DFT (PBE) predicts that V3MoO6 [#146] (ε_[0001] = +1.2%, uniaxial) (remark: doubtful) has a density of electronic states g(E) within roughly 0.2 eV on either side of the Fermi level of 0.347 states/eV per atom, a spin polarisation near the Fermi level of 64.16 %, a largest single-site spin moment (m_max) of 1.297 μB, a strain energy per atom of 0.838 meV atom⁻¹ and a uniaxial stress (tension positive) of 2.524 GPa.

r2SCAN meta-GGA predicts that ordered Si0.5Ge0.5 [#44] has a computed bandgap of 0.2 eV. In experiments on Si0.5Ge0.5 (alloy, amorphous), the optical gap is 1.43 eV (film, hydrogenated a-Si,Ge:H, about 50 at.% Ge, magnetron sputtered, Tauc plot).

PBE+D3 predicts that ordered Mg0.5Zn0.5O [#156] has an orientationally averaged effective hole mass (harmonic average) of 1.061 m₀.

r2SCAN meta-GGA predicts that Zr2V2WRe [C2/m] has a volume of 17 Å^3/atom.

r2SCAN meta-GGA gives Ni2Cu3 [#166] (ε_[0001] = +3%, uniaxial) (remark: doubtful) a largest single-site spin moment (m_max) of 0.406 μB.

rev-vdW-DF2 gives Sn4SSeTe6 [#6] a density ρ of 5.981 g/cm³, a mean NN distance of 2.821 angstrom, a unit-cell edge length a of 7.191 angstrom, a lattice parameter b of 4.147 angstrom, a cell length c of 12.59 angstrom and a cell angle beta (conventional cell) of 92.10 °.

DFT (PBE) gives an atomically thin sheet of MoVSe4 a density of electronic states g(E) within roughly 0.2 eV on either side of the Fermi level of 0.500 states/eV per atom, a spin polarisation near the Fermi level of -18.62 % and a largest single-site spin moment (m_max) of 0.585 μB.

DFT (PBEsol) predicts that Y3AlO6 [R3] (-1.6% biaxial strain in the (0001) plane) has an εzz (z normal to the (0001) plane) of 1.759 %.

DFT (PBEsol) gives AgInCuSn [Pm] (-2% uniaxial strain along [001]) a volume of 19 Å^3/atom.

r²SCAN+rVV10+SOC gives Ta2NbP3 [#38] a volume of 16 Å^3/atom.

SevenNet-l3i5 (machine-learned potential) gives SrPbZr2O6 [#25] a modulus of rigidity (Hill average) of 51.36 GPa, a Hill Young's modulus EH of 134.6 GPa, a ν_VRH of 0.310, an aggregate compressional wave velocity VP of 5.438 km s⁻¹, a vt (polycrystal) of 2.853 km s⁻¹ and a Debye temperature from elastic wave velocities of 384.5 K.

PBE+D4 gives AuCu2I3 [P3m1] (-1.2% uniaxial strain along [11-20]) an orientationally averaged effective hole mass (harmonic average) of 0.327 m₀, a strain energy per atom of 0.363 meV atom⁻¹ and a uniaxial stress (tension positive) of -0.327 GPa.

r2SCAN meta-GGA predicts that LiGaC [#216] has a computed bandgap of 1.3 eV.

PBE+D3(BJ) gives CdCl2-type NiCl2 (1.5 GPa) (remark: without LO-TO splitting) a highest phonon wavenumber at q = 0 (without LO–TO splitting) of 274 cm^-1.

DFT (PBE) gives AuMnAs [#129] (remark: not the ground state) a largest single-site spin moment (m_max) of 3.533 μB.

r2SCAN meta-GGA predicts that Ba2AlVO6 [#25] has a computed min. direct gap of 1.312 eV.

optB88-vdW predicts that FeCo4 [#12] (uniaxially strained by +3% along [100], zero transverse strain) has a density of electronic states g(E) within roughly 0.2 eV on either side of the Fermi level of 1.034 states/eV per atom, a spin polarisation near the Fermi level of -68.13 % and a largest single-site spin moment (m_max) of 2.574 μB.

r2SCAN meta-GGA gives Al2O3 [#115] (remark: without LO-TO splitting) a highest phonon wavenumber at q = 0 (without LO–TO splitting) of 822 cm^-1. Measurements on Al2O3 (corundum, R-3c) find a highest zone-centre phonon of 751 cm⁻¹ (ceramic, Raman backscattering).

LDA (VWN) gives SrTaSn2Si2 [#38] a density of electronic states g(E) within roughly 0.2 eV on either side of the Fermi level of 0.535 states/eV per atom.

PBE+U predicts that ScFe2VO6 [#36] has an enthalpy of formation of -2.4 eV/atom.

PET-OMAD-S (machine-learned potential) predicts that PbGe7 [#156] has a lowest optical phonon frequency at Γ (imaginary shown as negative) of 25.87 cm^-1.

DFT-LDA gives ordered NbSe0.5Te1.5 [#156] a density of electronic states g(E) within roughly 0.2 eV on either side of the Fermi level of 1.039 states/eV per atom.

r2SCAN meta-GGA gives Y2TaNbO8 [P2] (remark: doubtful) an effective mass of electrons of 3.79 m₀.

HSE06@PBE predicts that an atomically thin sheet of BiSbTe3 (remark: doubtful) has an electron affinity of 4.1 eV.

PET-OMat-S (machine-learned potential) predicts that CoPdGeSi [Pmm2] has an enthalpy of formation of -0.3 eV/atom.

DFT-LDA gives NiSnP2O8 [#12] a net magnetic moment μ of 0.2 μB per atom.

PET-OMat-S (machine-learned potential) gives ordered Mo0.5W0.5O3 [#123] (remark: without LO-TO splitting) a highest phonon wavenumber at q = 0 (without LO–TO splitting) of 948 cm^-1.

DFT (PBE) predicts that Cd2ZnTe3 [#8] (ε_[001] = +1%, uniaxial) has an effective mass of electrons of 0.06 m₀.

DFT (PBEsol) predicts that ordered PtSb0.5As0.5 [#187] (biaxially strained by +2% in the (0001) plane) (remark: doubtful: the average over energy may be far from the value at the Fermi level itself, and can even change the other way) has a density of electronic states g(E) within roughly 0.2 eV on either side of the Fermi level of 0.465 states/eV per atom.

DFT (PBEsol) predicts that alpha-GeTe [#160] (6 GPa) has a volume of 24 Å^3/atom. When GeTe (Fm-3m) at ambient pressure is measured, the volume is 26.81 Å³/atom (diffraction).

rev-vdW-DF2 predicts that W3MoSe6Te2 [P3m1] (-1.5% biaxial strain in the (0001) plane) has an effective mass of electrons of 0.48 m₀.

DFT (PBEsol) predicts that SnTiO4 [#216] (remark: doubtful) has an enthalpy of formation of -2.2 eV/atom.